DFT results

## Cr$_{2}$OSI$_{2}$ (Pmm2)
r2SCAN+rVV10 results
average volume per atom: 23.2 Å3/atom

## Ge2SbAlSe5 (P3m1)
rev-vdW-DF2 results
average volume per atom: 23.3 Å3/atom

## ordered Mo$_{0.5}$W$_{0.5}$N (P$\bar{3}$m1)
DFT-r2SCAN results
average volume per atom: 10.0 Å3/atom

## CoSe (Fm-3m), at 3 GPa
DFT-r2SCAN results
average volume per atom: 14.5 Å3/atom
experiment: CoSe (P63/mmc) at ambient pressure: volume = 15.12 Å³/atom (diffraction)

## CuZr (Cm), -2% (010) biaxial strain
EAM (force field) results
remark: doubtful: it relaxed to a cell whose proportions differ from the given one's by over 8%
average volume per atom: 17.7 Å3/atom

## ordered Ge$_{0.5}$Sn$_{0.5}$S$_{0.5}$Se$_{0.5}$ (R3m)
DFT (LDA) results
average volume per atom: 22.3 Å3/atom

## Li5Cl4Br (Immm), at 10 GPa
DFT-PBEsol results
average volume per atom: 14.0 Å3/atom

## Ta$_{5}$NbN$_{6}$ (P$\bar{6}$), -1.2% uniaxial deformation along [11$\bar{2}$0]
PET-OMAD-S (machine-learned potential) results
average volume per atom: 11.2 Å3/atom

## C (Fmmm), -1% uniaxial deformation along [100]
rev-vdW-DF2 results
average volume per atom: 8.7 Å3/atom
experiment: unstrained C (Fmmm): volume = 8.74 Å³/atom (diffraction)

## rutile SnO$_{2}$ (P4$_{2}$/mnm)
rigid-ion Morse (force field) results
average volume per atom: 12.0 Å3/atom
experiment: volume = 11.91 Å³/atom (diffraction)

## ThB$_{6}$ (Pm$\bar{3}$m), +0.8% (001) biaxial strain
r2SCAN+SOC results
average volume per atom: 10.1 Å3/atom
experiment: unstrained ThB6 (Pm-3m): volume = 9.94 Å³/atom (diffraction)

## PbWO$_{5}$ (Pc)
DFT-PBE results
average volume per atom: 14.5 Å3/atom